DFT results

Task: estimate the HSE06 hybrid DFT result for NbPd6Cu (Amm2, No. 38).
Answer: electronic density of states near the Fermi level (within about 0.4 eV) 0.478 states/eV per atom

Q: What does rVV10 give for WReS2Te2 (Cm, No. 8) (pressurized to 4 GPa)?
A: The electronic density of states near the Fermi level (within about 0.4 eV) is 0.239 states/eV per atom.

Task: estimate the LAK result for NbS2 (P63/mmc) (-3% uniaxial strain along [11-20]).
Answer: electronic density of states near the Fermi level (within about 0.4 eV) 0.556 states/eV per atom

Task: estimate the TM result for Ti2MnF9 (P-3m1, No. 164).
Answer: electronic density of states near the Fermi level (within about 0.4 eV) 0.395 states/eV per atom, electron spin polarization in an energy window around E_F 77.40 % and largest atomic spin magnetic moment 4.537 μB

Q: What does r2SCAN meta-GGA give for GaAlNSb (Cm) (Cm order with 58% unlike pairs) (remark: doubtful: a label or description may not fit the structure that was computed)?
A: The electronic density of states near the Fermi level (within about 0.4 eV) is 0.161 states/eV per atom and the energy relative to the ordered Pmc21 structure is 25.05 meV/atom.

Q: What does DFT-LDA give for Mn3Pt (P-4m2, No. 115)?
A: The electronic density of states near the Fermi level (within about 0.4 eV) is 1.238 states/eV per atom and the largest atomic spin magnetic moment is 1.949 μB.
Experiment gives Mn3Pt (Pm-3m) an ordered moment of 3 μB (for Mn, 77 K, neutron powder diffraction).

Task: estimate the r2SCAN meta-GGA result for Ag2ZnAlTe4 (Aem2).
Answer: electronic density of states near the Fermi level (within about 0.4 eV) 0.426 states/eV per atom and energy relative to the ordered I-4 structure 10.46 meV/atom

Task: estimate the TM result for Fe3PtNi2 (Pmma).
Answer: electronic density of states near the Fermi level (within about 0.4 eV) 0.673 states/eV per atom, electron spin polarization in an energy window around E_F -39.96 % and largest atomic spin magnetic moment 2.803 μB